First-principles data

crystal; space group; case; theory; ΔE_f [eV per atom]; experimental value
MnGa4O7; Cmcm; -; PBE+U; -2.21; -
tetragonal Ruddlesden-Popper Sr3Hf2O7; -; -; revPBE; -3.23; -
HfNbV2O8; C2/m; -; DFT-PBE; -2.70; -
Li2AuSb; F-43m; -; DFT-r2SCAN; -0.59; -
PbSiC2; P3m1; ordered P3m1 structure with 12% unlike-atom pairs; DFT-PBE; 0.87; -
ScNbGe2; Pmn21; -; DFT-PBE; -0.59; -
ordered Sn0.25Ge0.75; C2/m; -; DFT-PBE; 0.06; -
Zr3Ti2Si3; P63/mcm; -; DFT-r2SCAN; -0.90; -
BaPbTi2O6; I4mm; -; revTPSS; -2.76; -
Sc2PbHfO6; Pmn21; -; DFT-PBE; -2.99; -
Hf3P2S3; P-62m; -; PET-OMat-S (machine-learned potential); -1.13; -
low-cristobalite aluminum phosphate; -; -; MACE-MPA-0 (machine-learned potential); -2.84; AlPO4 (P3221): formation enthalpy = -2.995 eV/atom (298.15 K, HF solution calorimetry of Juza et al.)